First-principles data

PBEsol run on Ti2Ru3Sb2 (space group R3m) finished: bulk modulus = 196 GPa
PBEsol run on Ti3FeRh2(110) surface (space group P4/mmm), 6.2 Å thick layer finished: specific surface energy = 2.3 J/m2
PBEsol run on MoPd12 (space group Im-3), neutral Mo interstitial (Mo(i)), palladium-rich, 26 atoms/cell finished: ΔE_f = 2.3 eV
HSE06 run on ordered Ta0.25Nb0.75Ru(110) surface (space group P4/mmm), 8.6 Å thick layer (remark: doubtful: it includes the strain energy of another functional's geometry) finished: specific surface energy = 2.6 J/m2
EAM (force field) run on CoPt2Cu4 (space group Immm) finished: polycrystalline shear modulus in the Voigt-Reuss-Hill approximation = 50.30 GPa, Young's modulus E in the Hill approximation = 137.3 GPa, polycrystalline Poisson's ratio ν (Hill average) = 0.365, longitudinal sound velocity v_l (polycrystalline) = 4.118 km/s, polycrystalline transverse sound velocity = 1.900 km/s, Debye temperature (elastic) = 278.6 K
rMS-RPBEl run on TaNb2Mo5(100) surface (space group I4/mmm), 9.0 Å thick layer finished: DOS within ~0.2 eV of E_F = 0.770 states/eV per atom
r2SCAN run on Pd14AuBi (space group P4/mmm), neutral Pd vacancy (site 1 of 5), 32-atom cell, from the pure elements finished: ΔE_f = 1.1 eV
HSE06 run on ordered Cd0.5Hg0.5S0.25Se0.75 (space group P3m1), As-for-S substitution (As(S)), sublattice concentration 1/4 finished: computed largest energy gap near the Fermi level = 0.493 eV, computed energy separation between the highest filled and lowest empty states = 0.000 eV
BEEF-vdW run on Cr2Si2O7 (space group C2/m), neutral Si vacancy, 33-atom cell (remark: not the ground state) finished: cell spin magnetic moment = 14 μB, largest on-site spin moment = 2.691 μB
mBEEF run on Ti4InBiN2 (space group P-6m2), neutral missing N atom (v(N)), calculated in a cell of 32 atoms finished: DOS within ~0.4 eV of E_F = 0.680 states/eV per atom
HSE06 run on Sr2SnO4 (space group Cmce), vanadium-for-Sn substitution, sublattice concentration 1/4 finished: computed largest energy gap near the Fermi level = 3.161 eV, computed energy separation between the highest filled and lowest empty states = 3.161 eV, cell spin magnetic moment = 1 μB, largest on-site spin moment = 0.849 μB [expt.: undoped Sr2SnO4 (Cmce): optical gap 4.6 eV (roughly, at an unstated temperature, by optical absorption)]
PBEsol run on CsTlSe2 (space group I4/mcm) finished: CBM effective mass = 0.35 m0
HSE06 run on UAsS (space group P4/nmm) finished: DOS within ~0.4 eV of E_F = 0.387 states/eV per atom, near-E_F spin polarization = 61.16 %, largest on-site spin moment = 2.278 μB [expt.: ordered moment 1.24 μB (for U, by neutron scattering)]
MGGAC run on SrRuO3 (space group Imma) finished: DOS within ~0.4 eV of E_F = 0.272 states/eV per atom, near-E_F spin polarization = -97.11 %, largest on-site spin moment = 1.442 μB [expt.: SrRuO3 (Pnma): ordered moment 1.4 μB (for Ru, neutron powder diffraction)]
LDA run on Zr2TaTe6 (space group C2/m) finished: DOS within ~0.4 eV of E_F = 0.493 states/eV per atom
MS-PBEl run on Hf2CoNi3Si4 (space group P-4m2) (remark: doubtful: it includes the strain energy of another functional's geometry) finished: heat of formation = -0.7 eV per atom
PBEsol run on PdNiCu (space group I4mm) finished: DOS within ~0.2 eV of E_F = 1.357 states/eV per atom, average Fermi velocity = 2.558 10⁵ m/s, near-E_F spin polarization = -63.38 %, polycrystalline shear modulus in the Voigt-Reuss-Hill approximation = 67.25 GPa, Young's modulus E in the Hill approximation = 181.1 GPa, elastic stiffness c11 = 294.6 GPa
r2SCAN run on Si8Ge5Sn3 (space group P1) finished: a = 4.029 Å, length of lattice vector b = 9.011 Å, unit-cell parameter c = 10.74 Å
MACE-MPA-0 (machine-learned potential) run on SnSi2Ge6C (space group Cm) finished: average volume per atom = 21 Å3/atom
SG4 run on Y3PdZn2(110) surface (space group P4/mmm), 9.9 Å thick layer (remark: doubtful: it includes the strain energy of another functional's geometry) finished: specific surface energy = 1.2 J/m2
r2SCAN run on BaMg2P2 (space group I4/mmm), Te-for-P substitution (Te(P)), sublattice concentration 1/18 finished: a = 4.256 Å, unit-cell parameter c = 13.50 Å, mean dopant-site bond length (CN = 4) = 2.855 Å, change in cell volume per atom = 1.342 %
PBEsol run on CoCu4(0001) surface (space group R-3m), 10.3 Å thick layer finished: computed bandgap = 0.0 eV
PBEsol run on Rb2CoO3(001) surface (space group Cmce), 13.0 Å thick layer (remark: not the ground state) finished: specific surface energy = 0.2 J/m2
PBEsol run on Sn2Si6C7Ge (space group Cm) finished: DOS within ~0.4 eV of E_F = 0.088 states/eV per atom
rSCAN run on MgCd2S3 (space group Cm), neutral Cd vacancy (site 4 of 4), 36-atom cell, from the pure elements (remark: doubtful: it includes the strain energy of another functional's geometry) finished: ΔE_f = 4.7 eV
r2SCAN+SOC run on Zr5Ga2C3 (space group C2/m), Ta substituting for Zr (site 1 of 3), 1 in 15 finished: DOS within ~0.4 eV of E_F = 0.293 states/eV per atom
N12 run on Rb2ZnGe (space group Cmcm), neutral Li interstitial, 32-atom cell finished: computed energy separation between the highest filled and lowest empty states = 0.000 eV
HSE06 run on InAl2P2As(010) surface (space group Cm), 6.0 Å thick layer finished: computed minimum direct energy gap = 1.401 eV
r2SCAN+SOC run on HfZr2Ti3N6 (space group P2/m), C-for-N substitution (C(N)) (next to 4 Ti and 2 Zr), sublattice concentration 1/12 (remark: doubtful: it includes the strain energy of another functional's geometry) finished: substitutional energy = 1.4 eV
HSE06 run on LiN3(11-20) surface (space group R-3m), 8.1 Å thick layer finished: computed bandgap = 5.0 eV
BEEF-vdW run on ordered CrW0.5Mo0.5C2 (space group Pmm2), Co-for-Cr substitution (Co(Cr)) (site 2 of 2), sublattice concentration 1/8 (remark: doubtful: it includes the strain energy of another functional's geometry) finished: substitutional energy = 1.7 eV
r2SCAN run on Pd2Sn4Sb (space group R-3m) finished: average volume per atom = 24 Å3/atom